DFT results

| formula | space group | system | theory | remark | result | measured |
|---|---|---|---|---|---|---|
| Fe2Co2PdNi3 | Pmm2 | - | PET-OMat-S (machine-learned potential) | - | lowest ω_opt(Γ) (< 0 if imaginary) 135.3 cm⁻¹ | - |
| Li2AuP | Cmcm, orthorhombic | - | PET-OMAD-S (machine-learned potential) | without LO-TO splitting | highest phonon wavenumber at q = 0 (without LO–TO splitting) 425 cm⁻¹ | - |
| Cs2SnBrClI4 | I4mm | - | r²SCAN | - | cell volume per atom 42.7 Å³ per atom | - |
| ordered KCl0.5Br0.5 | R-3m, rhombohedral | -3% biaxial strain in the (0001) plane | vdW-DF2 | - | cell volume per atom 33.9 Å³ per atom | - |
| Ta2WC3 | Cmcm, orthorhombic | - | GGA-PBE | - | DOS near EF (about ±0.4 eV) 0.384 states/eV per atom | - |
| TiNbGe2Si2 | F222, orthorhombic | - | LAK | - | computed energy band gap 0.00 eV | - |
| BaFe2ZrO6 | R3, rhombohedral | - | GGA-PBE | doubtful | electron band mass 7.09 m₀ | - |
| HfZr2TiO8 | Cmm2, orthorhombic | +1.6% biaxial strain in the (001) plane | GGA-PBEsol | - | strain energy per atom 6.497 meV per atom; ⟨σ∥⟩ (tension positive) 5.375 GPa | - |
| K2SeBr3I3 | R3m, rhombohedral | - | PET-OMat-S (machine-learned potential) | - | formation enthalpy -0.89 eV/atom | - |
| ferrite (Fe) | - | -2% biaxial strain in the (001) plane | r²SCAN | - | DOS near EF (about ±0.2 eV) 0.711 states/eV per atom; average Fermi velocity 4.413 10⁵ m/s; spin polarization near EF -66.19 %; maximum site-projected spin moment 2.646 Bohr magnetons | unstrained Fe (bcc, Im-3m): ordered moment = 2.22 μB (for Fe, polarised neutron diffraction) |
| NiCu3Al3 | Cm, monoclinic | - | GGA-PBE | - | computed energy band gap 0.00 eV | - |
| ScAl3O6 | P-3m1, trigonal | - | HSE | - | computed min. direct gap 5.846 eV | - |
| Ti2HfCN2 | Imm2 | - | PET-OMAD-S (machine-learned potential) | - | cell volume per atom 10.3 Å³ per atom | - |
| Pb2SbBr | P3m1, trigonal | - | GLLB-SC | - | electron band mass 0.40 m₀ | - |
| hexagonal WN | P-6m2, hexagonal | - | GGA-PBEsol | - | formation enthalpy -0.32 eV/atom | formation enthalpy = -24.5 kJ/mol, or -0.127 eV/atom (δ, WC-type, 298 K) |
| Co | Fm-3m | - | PET-OMat-S (machine-learned potential) | - | cell volume per atom 10.9 Å³ per atom | volume = 11.13 Å³/atom (291 K, diffraction) |